Task: estimate the PET-OMat-S (machine-learned potential) result for HfRhIn5 (space group #123).
Answer: compression modulus 80 GPa

Q: What does r²SCAN+rVV10 give for BP (space group #194) (biaxial ε_∥ = +0.75%, (0001) plane)?
A: The computed bandgap energy is 0.85 eV.
When unstrained BP (zinc blende, F-43m) is measured, the band gap is 2.0 eV.

Q: What does r2SCAN give for SrCa2In2As4 (space group #1) (ordered variant in Cm) (remark: doubtful: it includes the strain energy of another functional's geometry)?
A: The configurational energy (C2/m ordering taken as zero) is -2.991 meV/atom.

Task: estimate the SCAN result for Cu3Sn (space group #194).
Answer: D(E) averaged from about 0.2 eV below to about 0.2 eV above E_F 0.250 states/eV per atom

Task: estimate the SevenNet-0+D3(BJ) (machine-learned potential) result for TaF3Br (space group #12) (remark: doubtful: it relaxed to a cell whose proportions differ from the given one's by over 8%).
Answer: isotropic shear modulus μ (Hill approximation) 7.32 GPa, VRH Young's modulus 19.48 GPa and VRH Poisson's ratio 0.330

Task: estimate the r2SCAN result for RhSn (space group #166).
Answer: volume 17.9 Å^3/atom
Experimentally, RhSn (P213) has a volume of 16.92 Å³/atom (diffraction).

Q: What does PBEsol give for As8O8Te3S (space group #123)?
A: The volume is 14.9 Å^3/atom.

Task: estimate the B3LYP result for CsBaP (space group #129).
Answer: computed min. direct gap 2.051 eV

Task: estimate the PBEsol result for Ca2Ni3CuGaSi (space group #156).
Answer: D(E) averaged from about 0.2 eV below to about 0.2 eV above E_F 0.513 states/eV per atom, isotropic shear modulus μ (Hill approximation) 40.13 GPa, VRH Young's modulus 102.5 GPa, single-crystal elastic constant C11 199.1 GPa, single-crystal elastic constant C12 70.83 GPa and single-crystal elastic constant C13 24.36 GPa

Task: estimate the GFN1-xTB (tight binding) result for InGa5P6 (space group Pmm2).
Answer: lowest optical phonon frequency at Γ (imaginary shown as negative) 56.31 cm-1

Q: What does HSE06 give for Ba2GeTe3 (space group #164)?
A: The formation energy from the elements is -1.28 eV per atom.

Task: estimate the LDA result for BaCaNH (space group P63mc).
Answer: computed bandgap energy 1.76 eV

Task: estimate the HSE06 result for Ag7AuIn2Sb (space group #8).
Answer: computed bandgap energy 0.00 eV

Task: estimate the PET-OMAD-S (machine-learned potential) result for ZnAuAlTe4 (space group #82).
Answer: single-crystal elastic constant C44 4.17 GPa and VRH Poisson's ratio 0.432

Task: estimate the GW (G₀W₀@r²SCAN) result for Sr2ScO3F (space group P4/nmm).
Answer: computed min. direct gap 5.514 eV

Q: What does HSE06 give for CsNaCd2Sb2 (space group #164)?
A: The computed bandgap energy is 0.45 eV.

Task: estimate the r²SCAN+D3(BJ) result for HfZrTiSe6 (space group #8).
Answer: formation energy from the elements -1.47 eV per atom

Q: What does LDA give for TiCo3 (space group #221) (in the unit cell of ZrCo3)?
A: The total magnetic moment per atom is 0.65 μB/atom.

Q: What does WC give for CaCoNiSi2 (space group #131)?
A: The D(E) averaged from about 0.2 eV below to about 0.2 eV above E_F is 0.718 states/eV per atom.

Q: What does LAK give for MgVCo4Ga2 (space group #123) (remark: doubtful: it includes the strain energy of another functional's geometry)?
A: The formation energy from the elements is -0.07 eV per atom.

Task: estimate the PBEsol result for CoPtNi2Si5 (space group #44).
Answer: formation energy from the elements -0.45 eV per atom

Q: What does rVV10 give for TaCuTe5 (space group #63) (remark: without LO-TO splitting)?
A: The highest-frequency Γ mode without LO–TO splitting is 183 cm-1.

Task: estimate the r2SCAN result for NiCo4 (space group I4/mmm).
Answer: total magnetic moment per atom 1.62 μB/atom

Task: estimate the r²SCAN+rVV10 result for Ir2TeSeF2 (space group #156) (P3m1 ordering, 25% unlike pairs).
Answer: volume 17.5 Å^3/atom

Task: estimate the HSE06+D3 result for In2Si4O11 (space group P-1) (remark: doubtful).
Answer: hole effective mass (harmonic mean over directions) 6.160 m_0

Task: estimate the EV93 result for Te2Se (space group #160).
Answer: computed min. direct gap 0.922 eV

Q: What does LDA give for RbMnBi (space group #129)?
A: The volume is 29.5 Å^3/atom.

Task: estimate the HSE06 result for antifluorite Mg2Ge (+2% biaxial (111) strain at constant perpendicular cell length).
Answer: computed min. direct gap 1.396 eV, energy relative to the unstrained structure 7.565 meV/atom and average in-plane stress (tensile positive) 2.668 GPa
Experiment gives unstrained Mg2Ge (Fm-3m) a smallest direct gap of 1.64 eV.

Task: estimate the GAM result for MgCd5Se2Te4 (space group #156).
Answer: m_e* 0.07 m_0

Task: estimate the r2SCAN result for Ru4Cu (space group #87).
Answer: unit-cell edge length a 5.970 Å, lattice constant c 3.728 Å, density ρ 11.69 g/cc, mean nearest-neighbour distance 2.632 Å, shortest Cu–neighbor distance in the first coordination shell 2.634 Å and d_max from Cu to its first coordination shell 2.719 Å

Q: What does PBEsol give for Mg2Ga2Sn3 (space group #2) (in the unit cell of In2Ga2Sn3)?
A: The mean nearest-neighbour distance is 2.941 Å and the mean distance between the magnesium site and the 9 closest atoms is 3.171 Å.

Task: estimate the r2SCAN result for Ga4N2AsSb (space group #25).
Answer: D(E) averaged from about 0.2 eV below to about 0.2 eV above E_F 0.175 states/eV per atom